| Crystal | Symmetry | Theory | Remark | Result | measured |
|---|---|---|---|---|---|
| PbZrO$_4$ | P2/c | G0W0 with spin-orbit coupling | - | calculated band gap E$_g$ 3.42 eV | - |
| trirutile CoSb$_2$O$_6$ | - | r²SCAN+U | without LO-TO splitting | highest Γ-point phonon frequency 793 cm^-1 | - |
| Bi$_2$WO$_6$ | Pca2$_1$ | G0W0 with spin-orbit coupling | - | calculated band gap E$_g$ 3.68 eV | - |
| Y$_2$TeSe$_2$ | Immm | HSE06 with spin-orbit coupling | - | signed inversion gap at the HSE06 level (positive if normal, negative if inverted) 2.45 eV; energy gap E$_g$ from HSE06 with spin-orbit interaction 1.91 eV; topological gap (HSE06) 0.00 eV | - |
| MgHg | Pm-3m | r2SCAN | - | compression modulus 56 GPa | - |
| CdCN$_2$ | R-3m | HSE06 | - | calculated band gap E$_g$ 3.64 eV | - |
| Ca$_2$VN$_3$ | C2/c | r2SCAN | - | V/N 14.0 Å³ per atom | volume = 14.09 Å³/atom (293 K, diffraction) |
| Sr$_6$Sb$_3$O | Cmc2$_1$ | r²SCAN+rVV10 | - | hyperbolic bandwidth 0.12 eV; metric chroma (C*) 6; CIELAB lightness 62; a* (redness/greenness) -1; colour coordinate b* -6; smallest principal value of ħω_p 1.02 eV | - |
| WRh$_2$Zn | P4/mmm | r2SCAN | - | density ρ 13.50 g/cm^3; decomposition energy ΔE$_d$ (compound minus competing phases) 4 meV per atom; crystal binding energy relative to isolated atoms 5.43 eV per atom; total density of states (TDOS) at E$_F$ 0.49 per eV per atom | - |
| Li$_3$MgGe | Cmcm | G0W0 from r²SCAN | - | G0W0 electron lifetime at 2 eV 8.9 fs; electron λ$_{inel}$ (2 eV, G₀W₀) 4.6 nm; electron λ$_{inel}$ (5 eV, G₀W₀) 1.7 nm; hot-hole lifetime at 2 eV (G0W0) 3.5 fs; hole IMFP at 2 eV (G0W0) 1.8 nm | - |
| Cs3NaS2 | Ibam | r²SCAN+rVV10 | - | density ρ 3.73 g/cm^3; decomposition energy ΔE$_d$ (compound minus competing phases) 53 meV per atom; crystal binding energy relative to isolated atoms 2.85 eV per atom | - |
| Sc2Al | P63/mmc | PBEsol, Reuss's bound at 300 K | - | bulk modulus in the Reuss approximation at 300 K calculated with the PBEsol functional 71.0 GPa | - |
| Tl$_2$Sn$_2$S$_5$ | C2/c | AMSET (on r²SCAN's bands) | - | μ$_e$ in the photodiode 9.8 cm²/Vs; mobility μ$_p$ of holes in the photodiode material 7.9 cm²/Vs | - |
| Ca$_3$UO$_6$ | R-3 | Boltzmann equation in r²SCAN | - | r2SCAN BTE coherent share of κ$_{lat}$ at 300 K 6.80 %; ratio of maximum to minimum directional lattice thermal conductivity at 300 K from the Boltzmann transport equation with the r2SCAN functional 1.05; lattice thermal conductivity along the least conductive direction at 300 K (r2SCAN) 6.03 W/(m K); average phonon broadening relative to mode frequency at 300 K from the BTE with the r2SCAN functional 1.62 %; orientation-averaged phonon thermal conductivity at 300 K from r²SCAN Boltzmann transport calculations 6.22 W/(m K) | - |
| Zr$_3$TiO$_8$ | Fmm2 | r2SCAN | - | V/N 11.1 Å³ per atom | - |
| SrZn$_2$O$_3$ | Cmc2$_1$ | HSE06 | - | valence band complexity factor N$_v$*K* from HSE06 1.5; HSE06 hole effective mass along the lightest direction 0.99 m_0; HSE06-calculated hole mass m$_h$ along the highest-mass direction 8.48 m_0; HSE06 minimum direct VB1–VB2 splitting near the VBM 0.05 eV; assured hole Fermi surface complexity factor (HSE06) 1.5; assured DOS mass m$_d$* for holes from HSE06 2.36 m_0 | - |